With DFT-PBE, we obtain for Ni₂B (I4/mcm, #140) a volume of 8.8 Å³ per atom. In experiments on it, the volume is 8.82 Å³/atom (diffraction).
With PW91, we obtain for alpha-quartz SiO₂ a volume of 13.4 Å³ per atom. In the lab, SiO2 (P3221) shows a volume of 12.58 Å³/atom (298 K, diffraction).